Simulation summary

DFT (LDA) gives a substitutional Si impurity at the P site (site 2 of 2) in GaAl₆P₄As₃ in Imm2 (1 out of 8) (remark: doubtful) a net spin moment of the cell of 0.180 μB and a largest spin moment on one atom of 0.060 μB.
r²SCAN+rVV10 gives a substitutional Zn impurity at the Li site (4-fold site) in K₂Li₃I₅ in C2/m (1 out of 9) a net spin moment of the cell of 1 μB and a largest spin moment on one atom of 0.420 μB.
optB88-vdW predicts that the neutral Ga vacancy in In₂GaPSb₂ in I-4m2 (30-atom cell, μ_i = μ_i(pure element)) (remark: doubtful: it includes the strain energy of another functional's geometry) has a defect formation energy of 1.8 eV.
TPSS predicts that Cd substituting for Al (site 1 of 3) in LaScAl4 in Pmma (1 in 16) has a density of states within about 0.4 eV of the Fermi level of 0.601 states/eV per atom.
r²SCAN+D3(BJ) predicts that the neutral Sn vacancy (site 2 of 6) in CdSn₆ZnO₈ in Pm (supercell size: 32 atoms) has a density of states within about 0.4 eV of the Fermi level of 0.093 states/eV per atom.
DFT-HSE06 gives ErTlSe₂(11-20) in R-3m (4.1 Å thick) a largest spin moment on one atom of 2.973 μB.
HSE12s gives Sr₂AuBi in Fm-3m a calculated smallest direct gap of 0.569 eV.
DFT-PBEsol predicts that CaFeOSe in Pnma has a largest spin moment on one atom of 2.867 μB. In the lab, CaFeOSe (Cmc21) shows an ordered moment of 3.52 μB (for Fe, 5 K, powder neutron diffraction).
PET-MAD-S 1.6 (machine-learned potential) gives a neutral Pt interstitial in HfTa₂Pt₂S₁₀ in P-1 (30-atom cell, μ_i = μ_i(pure element)) (remark: doubtful: it includes the strain energy of another functional's geometry) a defect formation energy of 0.7 eV.
r²SCAN+rVV10 gives Ti₂Cr₂C₃N in R-3m an energy of formation of -0.7 eV/atom.
BEEF-vdW gives a substitutional Ru impurity at the Fe site in Fe₂PtPdSi₂ in P4mm (1 out of 8) a density of states within about 0.4 eV of the Fermi level of 0.609 states/eV per atom, a spin polarisation near the Fermi level of -62.05 %, a net spin moment of the cell of 14.54 μB and a largest spin moment on one atom of 2.133 μB.
PET-OMat-S (machine-learned potential) predicts that Ti₄Ru₃ in R-3 has an energy of formation of -0.6 eV/atom.